Calculated properties

Calculations on YPdP (#187) with DFT (PBEsol) yield a C13 of 73.03 GPa, a C33 of 150.8 GPa, a C44 of 53.87 GPa, a ν_H of 0.321, a polycrystalline longitudinal elastic wave velocity v_l of 5.343 km s⁻¹ and a S-wave velocity of the polycrystalline material of 2.743 km s⁻¹.
With r2SCAN meta-GGA, we obtain for Cu2SO3 (#14) (-1.6% (010) biaxial strain) an average volume per atom of 11.2 Å^3/atom.
Calculations on Cu4InGaAl2S8 (Amm2) (+2% uniaxial strain along [100]) with DFT-LDA yield a calculated minimum direct energy gap of 0.539 eV.
Calculations on Y2TiAu6 (#191) with HSE06 hybrid DFT yield a spin polarization ratio near the Fermi energy of -7.08 % and a largest atomic spin magnetic moment of 1.435 Bohr magnetons.
Calculations on LuIrAl (#189) (-2.4% (0001) biaxial strain) with DFT (PBEsol) yield an average volume per atom of 17.8 Å^3/atom.
Calculations on Rh4CuZnGa2 (#107) with PET-MAD-S 1.6 (machine-learned potential) yield a S-wave velocity of the polycrystalline material of 2.776 km s⁻¹ and a Debye temperature Θ_D from the average sound velocity of 390.7 K.
Calculations on SrLi2Ni (#63) with SOGGA yield an average volume per atom of 21.5 Å^3/atom.
Calculations on Mn2AuSnS4 (#121) with DFT-LDA yield an electronic DOS in a window of about ±0.2 eV centered on the Fermi energy of 0.552 states/eV per atom and a largest atomic spin magnetic moment of 3.502 Bohr magnetons.
With r2SCAN meta-GGA, we obtain for Ti3Co5Al4 (#25) (+4.5% (010) biaxial strain) (remark: doubtful) an electronic DOS in a window of about ±0.4 eV centered on the Fermi energy of 0.583 states/eV per atom, a spin polarization ratio near the Fermi energy of -0.82 % and a largest atomic spin magnetic moment of 1.056 Bohr magnetons.
With DFT (PBEsol), we obtain for HfCo2Sn (#131) an average volume per atom of 14.9 Å^3/atom. In the lab, HfCo2Sn (Fm-3m) shows a volume of 15.03 Å³/atom (diffraction).
With DFT (PBEsol), we obtain for HfTa3Nb4 (#65) an average volume per atom of 18.0 Å^3/atom.
With PET-OMat-S (machine-learned potential), we obtain for PtNi2Ge4 (#166) (-1.2% (0001) biaxial strain) an energy difference ΔE with respect to the unstrained lattice of 3.749 meV/atom and a direction-averaged in-plane stress σ_ip (positive for tension) of -3.071 GPa.
With PET-OMAD-S (machine-learned potential), we obtain for NbTaAl (#194) a VRH shear modulus G of 62.65 GPa, a Hill Young's modulus E_H of 166.8 GPa, a C11 of 267.4 GPa, a C12 of 156.0 GPa, a C13 of 65.21 GPa and a C33 of 378.8 GPa.
With DFT (PBEsol), we obtain for BaHfPb2O6 (#216) an electron band mass of 0.36 m₀.
Calculations on AgLiIn2Te4 (#82) with r2SCAN meta-GGA yield an enthalpy of formation of -0.58 eV/atom.
With r2SCAN meta-GGA, we obtain for NbAu (#123) (+2% (001) biaxial strain) a length of lattice vector a of 2.938 Å, a c of 4.102 Å, a ρ_calc of 13.60 g/cm3, an average nearest-neighbor distance of 2.919 Å, a minimum first-shell distance around Nb of 2.919 Å and a d_max from Nb to its first coordination shell of 2.938 Å.
Calculations on Ta2NiSi2 (#127) with optB88-vdW yield a calculated bandgap of 0.00 eV.
With HSE06 hybrid DFT, we obtain for Mg3Y4Sn (#166) (under uniaxial strain of -2.4% in the [11-20] direction, other dimensions fixed) an electronic DOS in a window of about ±0.2 eV centered on the Fermi energy of 0.511 states/eV per atom.
With DFT-LDA, we obtain for B1 InP an electronic DOS in a window of about ±0.2 eV centered on the Fermi energy of 0.522 states/eV per atom and a mean Fermi velocity ⟨v_F⟩ of 7.729 10⁵ m/s.
With DFT (PBEsol), we obtain for In3Ga4BSb8 (P3m1) (+2.4% uniaxial strain along [11-20]) an average volume per atom of 29.6 Å^3/atom.
With r2SCAN meta-GGA, we obtain for D1a WNi4 (-1.5% (110) biaxial strain) an electronic DOS in a window of about ±0.2 eV centered on the Fermi energy of 0.832 states/eV per atom, an energy difference ΔE with respect to the unstrained lattice of 6.445 meV/atom and a direction-averaged in-plane stress σ_ip (positive for tension) of -6.055 GPa.
Calculations on Sc9Al3N2 (P-3m1) with MACE-MPA-0 (machine-learned potential) yield a C44 of 50.97 GPa, a ν_H of 0.204, a polycrystalline longitudinal elastic wave velocity v_l of 6.987 km s⁻¹, a S-wave velocity of the polycrystalline material of 4.262 km s⁻¹ and a Debye temperature Θ_D from the average sound velocity of 527.4 K.
With r2SCAN meta-GGA, we obtain for Hf2W (C2/m) a calculated bandgap of 0.00 eV.
Calculations on CaAuAs (#187) (+2.4% [1-100] uniaxial strain) with PBEsol+D3(BJ) yield an electronic DOS in a window of about ±0.2 eV centered on the Fermi energy of 0.313 states/eV per atom, a mean Fermi velocity ⟨v_F⟩ of 4.667 10⁵ m/s, an energy difference ΔE with respect to the unstrained lattice of 4.166 meV/atom and a uniaxial stress (+ tensile, − compressive) of 2.544 GPa.